DFT results

NaCeTi2O6 (space group R32) was studied in r2SCAN+U shifted to the HSE06 gap, where its refractive index n (λ → ∞) equals 2.26, its clamped-ion dielectric permittivity ε(∞) equals 5.10, its index of refraction n for 589 nm light equals 2.45, its optical birefringence (λ → ∞) equals 0.019, its birefringence at 589 nm equals 0.004 and its direct-transition absorption onset at α = 1 × 10⁴ cm⁻¹ equals 2.13 eV.
sodium hexabromoplatinate (Na2PtBr6) (space group R-3, rhombohedral) was studied in r2SCAN+rVV10 shifted to the HSE06 gap, where its refractive index n (λ → ∞) equals 2.16, its clamped-ion dielectric permittivity ε(∞) equals 4.67, its index of refraction n for 589 nm light equals 2.35, its optical birefringence (λ → ∞) equals 0.031, its birefringence at 589 nm equals 0.052 and its Abbe's number equals 6.3.
Within r2SCAN shifted to the HSE06 gap, Tl2NpF6 (space group Cmcm) is found to have a refractive index n (λ → ∞) of 1.74, a clamped-ion dielectric permittivity ε(∞) of 3.02, an index of refraction n for 589 nm light of 1.76, an optical birefringence (λ → ∞) of 0.017, a birefringence at 589 nm of 0.019 and an Abbe's number of 46.
Within r2SCAN+rVV10 shifted to the HSE06 gap, K2NdPmTe4 (space group P2/m, monoclinic) is found to have a refractive index n (λ → ∞) of 2.52, a clamped-ion dielectric permittivity ε(∞) of 6.35, an index of refraction n for 589 nm light of 2.88, an optical birefringence (λ → ∞) of 0.187, a birefringence at 589 nm of 0.361 and a direct-transition absorption onset at α = 1 × 10⁴ cm⁻¹ of 2.62 eV.
Within r2SCAN+U shifted to the HSE06 gap, nickel(II) sulfate (NiSO4) (space group Pnma, orthorhombic) is found to have a refractive index n (λ → ∞) of 1.72, a clamped-ion dielectric permittivity ε(∞) of 2.96, an index of refraction n for 589 nm light of 1.74, an optical birefringence (λ → ∞) of 0.030, a birefringence at 589 nm of 0.032 and an Abbe's number of 56. As measured, NiSO4 (Cmcm) has a refractive index of 1.695 (powder, at 589 nm, least principal value, grain immersion in white light).
NaLi2AgS2 (space group Ibam, orthorhombic) was studied in r2SCAN shifted to the HSE06 gap, where its refractive index n (λ → ∞) equals 2.10, its clamped-ion dielectric permittivity ε(∞) equals 4.42, its index of refraction n for 589 nm light equals 2.20, its optical birefringence (λ → ∞) equals 0.050, its birefringence at 589 nm equals 0.048 and its Abbe's number equals 16.
Within r2SCAN shifted to the HSE06 gap, Y2SCl4 (space group C2/c) is found to have a refractive index n (λ → ∞) of 2.05, a clamped-ion dielectric permittivity ε(∞) of 4.19, an index of refraction n for 589 nm light of 2.11, an optical birefringence (λ → ∞) of 0.064, a birefringence at 589 nm of 0.075 and an Abbe's number of 26.
Within r2SCAN shifted to the HSE06 gap, Sr3MgRe2N6 (space group P-3m1, trigonal) is found to have a refractive index n (λ → ∞) of 2.36, a clamped-ion dielectric permittivity ε(∞) of 5.57, an index of refraction n for 589 nm light of 2.53, an optical birefringence (λ → ∞) of 0.119, a birefringence at 589 nm of 0.124 and a direct-transition absorption onset at α = 1 × 10⁴ cm⁻¹ of 2.29 eV.
Cs3CoF5 (space group I4/mcm, tetragonal) was studied in r2SCAN+U shifted to the HSE06 gap, where its refractive index n (λ → ∞) equals 1.52, its clamped-ion dielectric permittivity ε(∞) equals 2.32, its index of refraction n for 589 nm light equals 1.53, its optical birefringence (λ → ∞) equals 0.002, its birefringence at 589 nm equals 0.002 and its Abbe's number equals 71.
Within r2SCAN shifted to the HSE06 gap, Y2H4Se (space group R-3m) is found to have a refractive index n (λ → ∞) of 2.62, a clamped-ion dielectric permittivity ε(∞) of 6.87, an index of refraction n for 589 nm light of 2.95, an optical birefringence (λ → ∞) of 0.121, a birefringence at 589 nm of 0.344 and a direct-transition absorption onset at α = 1 × 10⁴ cm⁻¹ of 2.21 eV.
AgPSe3 (space group C2/m, monoclinic) was studied in r2SCAN+rVV10 shifted to the HSE06 gap, where its refractive index n (λ → ∞) equals 3.09, its clamped-ion dielectric permittivity ε(∞) equals 9.57, its index of refraction n for 589 nm light equals 3.74, its optical birefringence (λ → ∞) equals 0.394, its birefringence at 589 nm equals 0.839 and its direct-transition absorption onset at α = 1 × 10⁴ cm⁻¹ equals 1.75 eV.
Sr2NiTeO6 (space group P2_1/c, monoclinic) was studied in r2SCAN+U shifted to the HSE06 gap, where its refractive index n (λ → ∞) equals 1.95, its clamped-ion dielectric permittivity ε(∞) equals 3.79, its index of refraction n for 589 nm light equals 1.99, its optical birefringence (λ → ∞) equals 0.012, its birefringence at 589 nm equals 0.013 and its Abbe's number equals 33.
LiVOsGe (space group F-43m, cubic) was studied in r2SCAN shifted to the HSE06 gap, where its refractive index n (λ → ∞) equals 5.03, its clamped-ion dielectric permittivity ε(∞) equals 25.3, its index of refraction n for 589 nm light equals 5.30, its direct-transition absorption onset at α = 1 × 10⁴ cm⁻¹ equals 1.51 eV, its computed offset of the absorption onset above the band gap equals 0.67 eV and its direct-transition absorption onset at α = 10 × 10⁴ cm⁻¹ equals 1.53 eV.
TlSrPO4 (space group P2_1/m, monoclinic) was studied in r2SCAN+rVV10 shifted to the HSE06 gap, where its refractive index n (λ → ∞) equals 1.78, its clamped-ion dielectric permittivity ε(∞) equals 3.17, its index of refraction n for 589 nm light equals 1.81, its optical birefringence (λ → ∞) equals 0.032, its birefringence at 589 nm equals 0.036 and its Abbe's number equals 36.
Within r2SCAN+rVV10 shifted to the HSE06 gap, C13H9ClF5N (space group Pc, monoclinic) is found to have a refractive index n (λ → ∞) of 1.67, a clamped-ion dielectric permittivity ε(∞) of 2.79, an index of refraction n for 589 nm light of 1.70, an optical birefringence (λ → ∞) of 0.164, a birefringence at 589 nm of 0.182 and an Abbe's number of 29.
hannayite ((NH4)2Mg3(HPO4)4·8H2O) was studied in r2SCAN+rVV10 shifted to the HSE06 gap, where its refractive index n (λ → ∞) equals 1.52, its clamped-ion dielectric permittivity ε(∞) equals 2.33, its index of refraction n for 589 nm light equals 1.53, its optical birefringence (λ → ∞) equals 0.025, its birefringence at 589 nm equals 0.025 and its Abbe's number equals 89. In the lab, it shows a refractive index of 1.539 (hannayite, at 589 nm, greatest principal value).
Within r2SCAN+rVV10 shifted to the HSE06 gap, Bi2Sn6Se9 (space group Cmcm) is found to have a refractive index n (λ → ∞) of 5.25, a clamped-ion dielectric permittivity ε(∞) of 27.5, an index of refraction n for 589 nm light of 4.42, an optical birefringence (λ → ∞) of 1.015, a birefringence at 589 nm of 0.811 and a direct-transition absorption onset at α = 1 × 10⁴ cm⁻¹ of 0.45 eV.
ZnBr2·2H2O (space group Immm, orthorhombic) was studied in r2SCAN+rVV10 shifted to the HSE06 gap, where its refractive index n (λ → ∞) equals 1.70, its clamped-ion dielectric permittivity ε(∞) equals 2.89, its index of refraction n for 589 nm light equals 1.73, its optical birefringence (λ → ∞) equals 0.026, its birefringence at 589 nm equals 0.026 and its Abbe's number equals 36.
Within r2SCAN+U shifted to the HSE06 gap, SrV(AsO4)2 (space group C2/m) is found to have a refractive index n (λ → ∞) of 1.88, a clamped-ion dielectric permittivity ε(∞) of 3.52, an index of refraction n for 589 nm light of 1.92, an optical birefringence (λ → ∞) of 0.091, a birefringence at 589 nm of 0.108 and an Abbe's number of 23.
Within r2SCAN+rVV10 shifted to the HSE06 gap, Cs2LaNdSe4 (space group P2/m) is found to have a refractive index n (λ → ∞) of 2.26, a clamped-ion dielectric permittivity ε(∞) of 5.12, an index of refraction n for 589 nm light of 2.42, an optical birefringence (λ → ∞) of 0.090, a birefringence at 589 nm of 0.126 and a direct-transition absorption onset at α = 1 × 10⁴ cm⁻¹ of 3.08 eV.
Within r2SCAN+rVV10 shifted to the HSE06 gap, FrAgNpSe3 (space group Cmcm, orthorhombic) is found to have a refractive index n (λ → ∞) of 2.51, a clamped-ion dielectric permittivity ε(∞) of 6.31, an index of refraction n for 589 nm light of 3.15, an optical birefringence (λ → ∞) of 0.325, a birefringence at 589 nm of 1.258 and a direct-transition absorption onset at α = 1 × 10⁴ cm⁻¹ of 2.02 eV.
Within r2SCAN shifted to the HSE06 gap, Fr2Pb2Ge2O7 (space group P-3m1) is found to have a refractive index n (λ → ∞) of 1.88, a clamped-ion dielectric permittivity ε(∞) of 3.55, an index of refraction n for 589 nm light of 1.93, an optical birefringence (λ → ∞) of 0.039, a birefringence at 589 nm of 0.049 and an Abbe's number of 25.
Within r2SCAN shifted to the HSE06 gap, Rb2RhF5 (space group P4/mmm, tetragonal) is found to have a refractive index n (λ → ∞) of 1.50, a clamped-ion dielectric permittivity ε(∞) of 2.25, an index of refraction n for 589 nm light of 1.51, an optical birefringence (λ → ∞) of 0.042, a birefringence at 589 nm of 0.047 and an Abbe's number of 49.
Sr2ZrTe4 (space group Pbam, orthorhombic) was studied in r2SCAN+rVV10 shifted to the HSE06 gap, where its refractive index n (λ → ∞) equals 2.95, its clamped-ion dielectric permittivity ε(∞) equals 8.71, its index of refraction n for 589 nm light equals 3.74, its optical birefringence (λ → ∞) equals 0.275, its birefringence at 589 nm equals 0.724 and its direct-transition absorption onset at α = 1 × 10⁴ cm⁻¹ equals 1.27 eV.
Within r2SCAN shifted to the HSE06 gap, Li7N2I (space group R3m, rhombohedral) is found to have a refractive index n (λ → ∞) of 2.09, a clamped-ion dielectric permittivity ε(∞) of 4.36, an index of refraction n for 589 nm light of 2.21, an optical birefringence (λ → ∞) of 0.028, a birefringence at 589 nm of 0.033 and an Abbe's number of 11.
Cs6K3AlSb4 (space group P6_3/mmc, hexagonal) was studied in r2SCAN+rVV10 shifted to the HSE06 gap, where its refractive index n (λ → ∞) equals 2.55, its clamped-ion dielectric permittivity ε(∞) equals 6.49, its index of refraction n for 589 nm light equals 3.23, its optical birefringence (λ → ∞) equals 0.306, its birefringence at 589 nm equals 0.735 and its direct-transition absorption onset at α = 1 × 10⁴ cm⁻¹ equals 1.77 eV.
Within r2SCAN shifted to the HSE06 gap + spin-orbit coupling, SrBi2OsO8 (space group Cmmm, orthorhombic) is found to have a refractive index n (λ → ∞) of 3.76, a clamped-ion dielectric permittivity ε(∞) of 14.2, an index of refraction n for 589 nm light of 2.00, an optical birefringence (λ → ∞) of 1.727, a birefringence at 589 nm of 1.841 and a direct-transition absorption onset at α = 1 × 10⁴ cm⁻¹ of 0.72 eV.
Within r2SCAN+rVV10 shifted to the HSE06 gap, TlScGa2Br6 (space group R3, rhombohedral) is found to have a refractive index n (λ → ∞) of 2.13, a clamped-ion dielectric permittivity ε(∞) of 4.52, an index of refraction n for 589 nm light of 2.25, an optical birefringence (λ → ∞) of 0.053, a birefringence at 589 nm of 0.077 and an Abbe's number of 11.
ErAcNpO6 (space group P-31c, trigonal) was studied in r2SCAN shifted to the HSE06 gap, where its refractive index n (λ → ∞) equals 1.97, its clamped-ion dielectric permittivity ε(∞) equals 3.87, its index of refraction n for 589 nm light equals 2.01, its optical birefringence (λ → ∞) equals 0.107, its birefringence at 589 nm equals 0.116 and its Abbe's number equals 31.
Within r2SCAN+rVV10 shifted to the HSE06 gap, C7H8MnN4O3 (space group P-1) is found to have a refractive index n (λ → ∞) of 1.86, a clamped-ion dielectric permittivity ε(∞) of 3.48, an index of refraction n for 589 nm light of 1.93, an optical birefringence (λ → ∞) of 0.523, a birefringence at 589 nm of 0.607 and an Abbe's number of 15.
Within r2SCAN+U shifted to the HSE06 gap, LaNiF5 (space group C2/c, monoclinic) is found to have a refractive index n (λ → ∞) of 1.50, a clamped-ion dielectric permittivity ε(∞) of 2.25, an index of refraction n for 589 nm light of 1.51, an optical birefringence (λ → ∞) of 0.026, a birefringence at 589 nm of 0.028 and an Abbe's number of 71.
Within r2SCAN shifted to the HSE06 gap, Li4CuNpO6 (space group C2) is found to have a refractive index n (λ → ∞) of 2.05, a clamped-ion dielectric permittivity ε(∞) of 4.22, an index of refraction n for 589 nm light of 2.12, an optical birefringence (λ → ∞) of 0.165, a birefringence at 589 nm of 0.190 and an Abbe's number of 20.